Simulation summary

Crystal; Space group; Theory; Volume per atom [Å³/atom]; lab value
L12 Ni₃Mn; -; DFT-PBEsol; 10.8; volume 11.60 Å³/atom (diffraction)
ordered Sn₀.₁₂₅Ge₀.₂₅Si₀.₆₂₅; P4̄2m; DFT (LDA); 21.9; -
NbSr₂N₃; C2/c; DFT-r2SCAN; 17.7; -
SnTaZr₂Se₈; Pm; rVV10; 25.9; -
ordered Si₀.₅Ge₀.₅; C2; DFT-PBEsol; 21.4; -
In₈Pt₆Si; R3̄; DFT-HSE06; 19.4; -
ordered LiAl₀.₅Ga₀.₅Se₂; C2; DFT-r2SCAN; 23.2; -
lead (Pb); I4₁/amd; MS2; 30.7; Pb (Fm-3m): volume 30.32 Å³/atom (diffraction)
MgTiN2; R-3m; DFT-PBEsol; 9.7; -
Co2PtNi2; C2/m; PET-OMat-S (machine-learned potential); 11.9; -
FeV₁₁; Immm; r2SCAN+rVV10; 12.8; -
Cu₂WNbTi₂; P4mm; AM05; 14.7; -